When CsCl-type LiPd in Pm-3m (+2% biaxial strain in the (111) plane) is calculated with MS-B86bl, the volume is 13.5 Å³/atom. As measured, unstrained LiPd (Pm-3m) has a volume of 13.31 Å³/atom (diffraction). We ran TASK on GaAlN2 in R3m (biaxially strained by +3.6% in the (0001) plane, cell otherwise fixed) and found that its calculated band gap is 3.31 eV.